{"formula": "In/Ta-substituted SrTiO₃ in the perovskite structure (1 Ti-site In and 1 Ti-site Ta per 4 f.u.)", "case": "lowest arrangement found, stress-free, space group P1, pseudocubic axes a ≤ b ≤ c", "xc": "PBEsol", "remark": "not checked against measurements", "lattice parameter along the a axis [angstrom]": 3.968, "lattice parameter b [angstrom]": 3.978, "c-axis length [angstrom]": 3.982, "V_cell/Z [Å3]": 62.87, "avg. ∠M–X–M (X = anion linking MX₆ octahedra) [°]": 163.2, "maximum absolute deviation of the lattice angles α, β, γ from 90° [°]": 0.2}
{"formula": "CsCl-type LuIr", "xc": "PBEsol", "unit-cell edge length a [angstrom]": 3.312, "observed": "a = 3.332 Å (diffraction)"}
{"formula": "wurtzite Al₀.₇₅Sc₀.₂₅N with C and O substituting for 4.17% and 4.17% of the anions, respectively", "case": "stress-free, one quasi-random Al36Sc12C2N44O2 cell", "xc": "r2SCAN+rVV10", "remark": "not checked against measurements", "cell parameter a [angstrom]": 3.237, "unit-cell parameter c [angstrom]": 4.949}
{"formula": "polar orthorhombic (Pca21) Hf0.5Zr0.5O2 with Gd on 12.5% of the cation sites and compensating vacancies on 3.12% of the O sites", "case": "(001) film at 0% biaxial strain, one quasi-random Hf14Zr14Gd4O62 cell", "xc": "r²SCAN", "remark": "not checked against measurements", "cell parameter a [angstrom]": 5.285, "lattice constant b [angstrom]": 5.098, "unit-cell parameter c [angstrom]": 5.152}
{"formula": "h-BN-like AlN with 8.33% In substitution on the cation sublattice, layers constrained to be planar", "case": "clamped to the wurtzite phase's (0001) plane at -1% biaxial strain, one quasi-random Al44In4N48 cell", "xc": "PBEsol", "remark": "not checked against measurements", "cell parameter a [angstrom]": 3.115, "unit-cell parameter c [angstrom]": 4.589}
{"formula": "rock salt AlN with Dy on 16.7% of the cation sites", "case": "stress-free, one quasi-random Al40Dy8N48 cell", "xc": "r²SCAN", "remark": "not checked against measurements", "cell parameter a [angstrom]": 4.246}
{"formula": "h-BN-like AlN with 27.1% Sc substitution on the cation sublattice, layers constrained to be planar", "case": "stress-free, one quasi-random Al35Sc13N48 cell", "xc": "PBEsol", "cell parameter a [angstrom]": 3.410, "unit-cell parameter c [angstrom]": 4.245}
{"formula": "tetragonal Lu₂Cu₂In", "sg": "P4/mbm, No. 127", "xc": "r²SCAN", "unit-cell edge length a [angstrom]": 7.354, "c-axis length [angstrom]": 3.640}